Task: estimate the HSE06 hybrid DFT result for Mg2Zn2S3Se (space group Cmm2).
Answer: computed Eg 3.4 eV

Q: What does HSE06 hybrid DFT give for ZnSe (space group R3m) (on the lattice of ZnS)?
A: The computed Eg is 3.2 eV.
Measurements on ZnSe (F-43m) find a band gap of 2.7 eV (p-type).

Q: What does r2SCAN+rVV10 give for 4H-SnS2 (at 6 GPa)?
A: The computed Eg is 1.1 eV.
Experiment gives SnS2 (4-layer polytype, P63mc) at ambient pressure a band gap of 2.22 eV (optical absorption).

Task: estimate the PBEsol+U result for LaEuPo2 (space group P4/mmm) (+2.25% shear strain between [001] and [100]).
Answer: computed Eg 0.0 eV

Task: estimate the ωB97X result for AgBS2 (space group C2/c) (-3% biaxial strain in the (001) plane).
Answer: computed Eg 7.3 eV

Task: estimate the MS1 result for Bi2Te2Se (space group P2_1/m).
Answer: computed Eg 0.4 eV
Experimentally, Bi2Te2Se (R-3m) has a band gap of 0.3 eV.

Q: What does GFN1-xTB (tight binding) give for B4P2AsSb (space group Pmm2) (at 15 GPa)?
A: The computed Eg is 1.0 eV.

Q: What does GGA-PBEsol give for zinc-blende InP (space group F-43m)?
A: The computed Eg is 0.6 eV.
In the lab, it shows a band gap of 1.35 eV (300 K).

Q: What does LAK give for Y2ScInN4 (space group Cmmm) (-2.4% biaxial strain in the (001) plane)?
A: The computed Eg is 1.4 eV.

Q: What does GGA-PBEsol give for CaRh2GeP (space group I4mm) (on the lattice of BaRh2GeP)?
A: The computed Eg is 0.0 eV.

Task: estimate the HSE06 hybrid DFT result for α-quartz GeO2 (space group P3_221).
Answer: computed Eg 5.3 eV
Experimentally, it has a band gap of 6.6 eV (hexagonal, quartz type).

Q: What does r2SCAN meta-GGA give for PbTiSe3 (space group P4mm) (remark: doubtful: the gap is so narrow that the bands may be crossed or inverted)?
A: The computed Eg is 0.1 eV.

Q: What does HSE06 hybrid DFT give for Ca6ZrSe8 (space group Fm-3m)?
A: The computed Eg is 2.5 eV.

Task: estimate the HSE06 hybrid DFT result for Li2InAlSeS3 (space group P1) (-0.8% biaxial strain in the (001) plane).
Answer: computed Eg 3.8 eV

Task: estimate the BEEF-vdW result for Al2B (space group P-3m1) (on the lattice of Al2C).
Answer: computed Eg 0.0 eV

Q: What does HSE06 hybrid DFT give for PbSi3C3Sn (space group Pm) (+2% biaxial strain in the (001) plane)?
A: The computed Eg is 0.0 eV.